tetragonal FeIr8(110) surface (No. 139), t_film = 11.4 Å by DFT-HSE06 → calculated E_gap 0.00 eV
CdZn3SeS2Te (Imm2) by DFT-r2SCAN → volume per atom 23.9 Å³/atom
monoclinic La8AgCu2 (No. 12) by DFT-PBEsol → average DOS within approximately ±0.4 eV of the Fermi level 1.109 states/eV per atom
Ag13Al2Ga11O26 (P-1), close pair by PET-OMat-S (machine-learned potential) → pair association energy (negative favors association) -0.016 eV
monoclinic HgS (No. 5) by DFT (LDA) → calculated E_gap 1.11 eV [observed: HgS (P3221): band gap 2.0 eV]
hexagonal Mg3Y3Au2Al (No. 189), neutral Al_Au center, 27 atoms/cell by WC → average DOS within approximately ±0.4 eV of the Fermi level 0.630 states/eV per atom
monoclinic Cr3Mn3O8 (No. 12), neutral V_Mn center (4-fold site), 28 atoms/cell by DFT-PBEsol (remark: not the ground state; doubtful: the moment doesn't fit the electron count, so bands are partly filled on this k-mesh) → net spin magnetisation per cell 38.89 μB, maximum local spin moment 4.015 μB
tetragonal Co2PtNi2Al5(110) surface (No. 123), t_film = 6.0 Å by DFT-PBEsol → average DOS within approximately ±0.2 eV of the Fermi level 0.697 states/eV per atom
Y3Ag2Al7 (C2/m), Pb substituting for Al (6-fold site), 1 in 21 by PET-OMat-S (machine-learned potential) → substitution energy 1.36 eV
B2 CoGa (No. 221), Sn_Co center, substitution level 1/16 by N12 → average DOS within approximately ±0.4 eV of the Fermi level 0.552 states/eV per atom, DOS spin polarization near EF 10.86 %, net spin magnetisation per cell 5.79 μB, maximum local spin moment 0.499 μB
orthorhombic Ta4Ga2N(100) surface (No. 55), t_film = 10.8 Å by DFT-r2SCAN → surface energy 2.81 J/m2
cubic CaPtGe (No. 198) by DFT-r2SCAN → bulk modulus B 83 GPa
Pd3AuCu (C2/c) by EAM (force field) → lowest optical phonon frequency at Γ (imaginary shown as negative) 54.70 cm^-1
hexagonal Nb2SSe3 (No. 187) by DFT (LDA) → average DOS within approximately ±0.4 eV of the Fermi level 0.746 states/eV per atom
trigonal Ag4Cu5 (No. 156) by SevenNet-l3i5 (machine-learned potential) → bulk modulus B 113 GPa
monoclinic Sr4Se3 (No. 12) by vdW-DF-cx → average DOS within approximately ±0.4 eV of the Fermi level 0.275 states/eV per atom
monoclinic W2N3 (No. 8) by vdW-DF2 (remark: doubtful: the average over energy may be far from the value at the Fermi level itself, and can even change the other way) → average DOS within approximately ±0.4 eV of the Fermi level 0.109 states/eV per atom
TaIrGe (F-43m), Co substituting for Ir, 1 in 8 by DD-PBE0 → calculated largest gap near EF 1.277 eV, calculated HOMO-LUMO gap 1.277 eV [observed: undoped TaIrGe (cubic half-Heusler (LiAlSi-type), F-43m): band gap 1.64 eV (ceramic, 300 K, UV-vis diffuse reflectance)]
monoclinic Ga3P2As(010) surface (No. 9), t_film = 5.8 Å by DFT (LDA) (remark: doubtful: it includes the strain energy of another functional's geometry) → surface energy 0.94 J/m2
trigonal Zr3IrRhAuZn3 (No. 143), In_Ir center, substitution level 1/6 by DFT-HSE06 → average DOS within approximately ±0.4 eV of the Fermi level 0.493 states/eV per atom
monoclinic Cd3ZnSe3Te(010) surface (No. 8), t_film = 4.3 Å by DFT-HSE06 → calculated minimum direct energy gap 3.120 eV
tetragonal MgTaRh2(110) surface (No. 123), t_film = 10.7 Å by HSEsol+SOC (remark: doubtful: it includes the strain energy of another functional's geometry) → surface energy 2.08 J/m2
monoclinic Rb2ZnAsH (No. 11) by GW (G₀W₀@r2SCAN) → calculated largest gap near EF 2.658 eV, calculated HOMO-LUMO gap 2.658 eV
Ta2NbRu2Cu (P4mm), (110) surface, 6.4 Å film by r2SCAN+SOC → WF 4.42 eV
AuAsO4 (I-4) by MACE-MPA-0 (machine-learned potential) → Hill-averaged shear modulus GH 28.15 GPa, polycrystalline Young's modulus (Hill) 67.15 GPa, single-crystal elastic constant C11 132.6 GPa, single-crystal elastic constant C12 -31.14 GPa, single-crystal elastic constant C13 23.91 GPa, single-crystal elastic constant C33 42.56 GPa
tetragonal Ca3ZrPd4(110) surface (No. 123), t_film = 7.2 Å by DFT-PBEsol → surface energy 0.97 J/m2
tetragonal MgCd2Zn2O5 (No. 119), Cu_Zn center, substitution level 1/10 by DFT-r2SCAN → calculated largest gap near EF 0.403 eV, calculated HOMO-LUMO gap 0.403 eV
monoclinic Hf2ZrNbS8 (No. 6), nanosheet, 2 layers thick by rev-vdW-DF2 → WF 5.65 eV
monoclinic PbCd5S2Se4 (No. 8) by GW (G₀W₀@r2SCAN) → calculated largest gap near EF 1.696 eV, calculated HOMO-LUMO gap 1.696 eV
tetragonal NbMoNi2Al4 (No. 115), neutral Ni_Al center (next to 4 Al, 4 Nb and 4 Ni), 32 atoms/cell by DFT-PBEsol → average DOS within approximately ±0.4 eV of the Fermi level 0.815 states/eV per atom
Mg3SnSe4 (I-42m), (100) surface, 9.2 Å film by MS0 → WF 5.42 eV
tetragonal BaAlSiF (No. 129), neutral V_Si center, 32 atoms/cell by HISS → calculated HOMO-LUMO gap 0.000 eV